Formula  Space group  Case  Functional  Remark  Result  observed
Ge2SbAlTe5  P3m1, #156  ε_biax = +2% in the (0001) plane  r2SCAN0  -  computed direct band gap 1.184 eV  -
Ni3Sn2Bi2  Cm  -  RPBE  doubtful: it includes the strain energy of another functional's geometry  formation energy from the elements -0.03 eV atom⁻¹  -
zircon-type ScPO4  I4_1/amd, #141  ε_biax = -1% in the (001) plane  GGA-PBEsol  doubtful  conduction-band effective mass 2.08 mₑ  -
NbRu  P4/mmm, #123  +1% [110] uniaxial strain  GGA-PBE  -  atomic volume 16.2 Å³ per atom  unstrained NbRu (P4/mmm): volume 15.88 Å³/atom (diffraction)